| Formula | Symmetry | System | Functional | V/N [Å^3/atom] | expt. |
|---|---|---|---|---|---|
| trigonal CTi₂ | P-3m1 | - | GFN1-xTB (tight binding) | 13 | - |
| tetragonal CuIr₂Ti | P4/mmm | - | WC | 14 | - |
| monoclinic ordered In₀.₅Al₀.₅P₀.₅Sb₀.₅ | P2₁/m | - | HSE06 | 23 | - |
| tetragonal SnIn₂AgAu₂ | P-4m2 | (001) plane strained biaxially by -1.5% | rMS-RPBEl | 23 | - |
| monoclinic YBS₃ | C2/m | - | r2SCAN+D3(BJ)-ATM+SOC | 18 | - |
| tetragonal Ga₂InSb₃ | I-4m2 | external pressure of 2 GPa | revTPSS | 30 | - |
| InGa3Te3Se | P3m1 | -0.75% biaxial strain in the (0001) plane | HSE06+D3 | 30 | - |
| trigonal ordered Si₀.₅Sn₀.₅ | P3m1 | - | r2SCANh | 27 | - |
| monoclinic AgPd₂Ca₂ | C2/m | - | r²SCAN | 22 | - |
| SrAg2PbS4 | I-42m | +1.5% uniaxial strain along [100] | PET-MAD-S 1.6 (machine-learned potential) | 24 | - |
| orthorhombic Al₃NP₂ | Imm2 | external pressure of 5 GPa | PBEsol+D3 | 16 | - |
| orthorhombic VMgO₃ | Cmcm | uniaxial [001] strain of -3% | PET-OMat-S+D3(BJ) (machine-learned potential) | 14 | unstrained VMgO3 (Cmmm): volume = 13.88 Å³/atom (diffraction) |
| monoclinic ordered Mg₀.₈Hg₀.₂O | C2/m | - | SG4 | 10 | - |
| orthorhombic ordered InAs₀.₂₅Sb₀.₇₅ | Pmm2 | (001) plane strained biaxially by +2% | LDA | 33 | - |
| NbFe2In | Fm-3m | +2% biaxial strain in the (110) plane | HSE06 | 14 | - |
| Y3Au3Ag3Al2Ga | Imm2 | - | HSE06 | 20 | - |